V3MnIr4 (Cmmm) was studied in r2SCAN meta-GGA, where its volume equals 13.7 A^3/atom.
Within r2SCAN+rVV10, orthorhombic CaPb4S5 (Immm) is found to have a volume of 25.6 A^3/atom.
Within r2SCAN meta-GGA, Ba2SiN2 (Cmce) is found to have a volume of 21.8 A^3/atom.
orthorhombic Ti2Rh (Cmcm) was studied in r2SCAN meta-GGA, where its volume equals 15.2 A^3/atom.
tetragonal TiFeRh4Zn2 (P4/mmm) was studied in r2SCAN meta-GGA, where its volume equals 13.5 A^3/atom.
Within r2SCAN meta-GGA, CrAu5 (Cm) is found to have a volume of 17.2 A^3/atom.
monoclinic Li2PbRh2O6 (C2/m) was studied in r2SCAN meta-GGA, where its volume equals 11.7 A^3/atom.
Within r2SCAN meta-GGA, monoclinic Bi6HfO8(PO4)2 (C2) is found to have a volume of 14.3 A^3/atom.
Experimentally, C30H22 (P-1) has a volume of 9.78 Å³/atom (93 K, diffraction). C30H22 (P-1) was studied in r2SCAN+rVV10, where its volume equals 9.7 A^3/atom.
Within r2SCAN meta-GGA, Nb2VGe2 (P4/mbm) is found to have a volume of 16.0 A^3/atom.
Within r2SCAN meta-GGA, tetragonal Li2La2Rh4B (I4/mmm) is found to have a volume of 16.6 A^3/atom.
Within r2SCAN meta-GGA, cubic Mg13In16 (I-43m) is found to have a volume of 23.8 A^3/atom.
Within r2SCAN meta-GGA, MgZrIrAl (F-43m) is found to have a volume of 16.6 A^3/atom.
Pd3Au13 (Amm2) was studied in r2SCAN meta-GGA, where its volume equals 17.0 A^3/atom.
Within r2SCAN meta-GGA, monoclinic YbBiO2I (P21/m) is found to have a volume of 22.9 A^3/atom.
Within r2SCAN+rVV10, Ba2AuZnN (P21/m) is found to have a volume of 25.9 A^3/atom.
cubic Cs2AgCmI6 (Fm-3m) was studied in r2SCAN+rVV10, where its volume equals 43.8 A^3/atom.
Within r2SCAN+rVV10, monoclinic VO2(IO3) (Cc) is found to have a volume of 13.6 A^3/atom.
monoclinic Sr4GaNbO8 (P21/c) was studied in r2SCAN meta-GGA, where its volume equals 14.8 A^3/atom.
Within r2SCAN meta-GGA, orthorhombic BaNi2In (Cmcm) is found to have a volume of 23.9 A^3/atom.
orthorhombic Ca2GaGe (Amm2) was studied in r2SCAN meta-GGA, where its volume equals 25.4 A^3/atom.
tetragonal CoCu3Be4 (P4/mmm) was studied in r2SCAN meta-GGA, where its volume equals 9.3 A^3/atom.
Within r2SCAN meta-GGA, orthorhombic Mn5Ru6Ga (Cmmm) is found to have a volume of 13.4 A^3/atom.
Within r2SCAN meta-GGA, cubic ScZrIrPt (F-43m) is found to have a volume of 17.8 A^3/atom.